First-principles data

1. GaAl3Sb4 (gallium aluminum antimonide) (space group P-43m, no. 215): HSE06@PBE theoretical band gap 1.0 eV
2. Pt2Au3 (space group R-3m), at 8 GPa: r2SCAN theoretical band gap 0.0 eV
3. In5GaP4Sb2 (space group Pmm2, no. 25): HSE06 theoretical band gap 0.6 eV
4. Sr2AgAuBi2 (space group P-4m2), +2% uniaxial strain along [100], other dimensions held: r2SCAN theoretical band gap 0.0 eV
5. W5Mn3 intermetallic (space group I4/mmm, no. 139), constrained to the Fe5Mn3 lattice: HSE12 (remark: doubtful: it relaxed to a cell whose proportions differ from the given one's by over 8%) theoretical band gap 0.0 eV
6. Al5Ga3As6Sb2 (space group Cm, no. 8): r2SCAN theoretical band gap 0.7 eV
7. BiAsS3 (space group R3m, no. 160), constrained to the BiAsSe3 lattice: HSE06+D3 theoretical band gap 1.1 eV
8. Al6N2P3As (space group P3m1, no. 156): B3LYP theoretical band gap 0.7 eV
9. Sc5Zn4Al intermetallic (space group P4/mmm, no. 123): WC theoretical band gap 0.0 eV
10. C7H5NO5 (space group P-1, no. 2), -0.75% (001) biaxial strain: LDA theoretical band gap 2.5 eV
11. Cd2SnCuO4 (cadmium tin copper oxide) (space group Imm2, no. 44): PBEsol theoretical band gap 0.0 eV
12. HfZr4Ag (space group P4/mmm): r2SCAN theoretical band gap 0.0 eV
13. AlAgF6 (aluminum silver fluoride) (space group R-3, no. 148), -2% axial strain in the [0001] direction: r2SCAN theoretical band gap 0.0 eV
14. Ac2SeTeCl2 (space group P-3m1, no. 164): M06-SX theoretical band gap 1.7 eV
15. Na2ScInCl6 (sodium scandium indium chloride) (space group R3, no. 146), +1.5% axial strain in the [1-100] direction: HSEsol theoretical band gap 3.7 eV
16. C32H30O8S2 (space group P-1, no. 2): HSE06+D3(BJ) theoretical band gap 1.2 eV
17. CS2 (carbon disulphide) (space group Pnma, no. 62): vdW-DF3-opt2 theoretical band gap 2.6 eV
18. C4H10O (space group P1, no. 1): DD-PBE0 theoretical band gap 10.1 eV
19. CrB-type scandium monosilicide (space group Cmcm, no. 63), +2% (100) biaxial strain: HSE12s theoretical band gap 0.0 eV; vs experiment: unstrained ScSi (Cmcm): band gap 0 eV (metallic, no gap)
20. NiAs-type BaO (space group P63/mmc), at 12 GPa: DD-PBE0 theoretical band gap 4.1 eV; vs experiment: BaO (Fm-3m) at ambient pressure: band gap 3.9 eV
21. Ga2Te5 (digallium pentatelluride) (space group Cmc2_1, no. 36), +1.6% axial strain in the [100] direction: r2SCANh theoretical band gap 1.3 eV; vs experiment: Ga2Te5 (I4/m): smallest direct gap 1.36 eV (film, optical absorption corrected for scattering)
22. Cs2NaScCl6 double perovskite (space group Fm-3m): HSE06 theoretical band gap 5.6 eV
23. SnS (tin(II) sulfide) (space group P2_1/m, no. 11): HSE06 theoretical band gap 0.8 eV; vs experiment: SnS (orthorhombic (GeS-type, Pnma)): band gap 1.09 eV (single crystal, 300 K, optical absorption)
24. In4P2BiSb (space group Pm, no. 6), Pm ordered phase, 83% dissimilar pairs: LAK theoretical band gap 0.0 eV
25. Ga2TeS (space group P-6m2, no. 187), P3m1 ordered phase, 0% dissimilar pairs: r2SCAN+D3(BJ) theoretical band gap 0.9 eV
26. Cs2NiRhS4 (space group P2/c), -2% uniaxial strain along [010]: r2SCAN+rVV10 theoretical band gap 0.0 eV
27. Mn3AuN (space group P-4m2), +3% biaxial strain in the (110) plane: SCAN theoretical band gap 0.0 eV
28. Mn4CoPtNi4 (space group P4/m), +3% biaxial strain in the (001) plane, other dimensions held: HSE06 (remark: not the ground state) theoretical band gap 0.0 eV
29. Pb3Cd2S5 (space group R-3m): r2SCAN theoretical band gap 1.2 eV
30. Cs2MnI6 (cesium manganese iodide) (space group Fm-3m, no. 225): HSEsol theoretical band gap 0.0 eV
31. Ag5Cd2 intermetallic (space group P-1, no. 2): r2SCAN theoretical band gap 0.0 eV
32. NbVIr10 intermetallic (space group C2/m, no. 12): HISS theoretical band gap 0.0 eV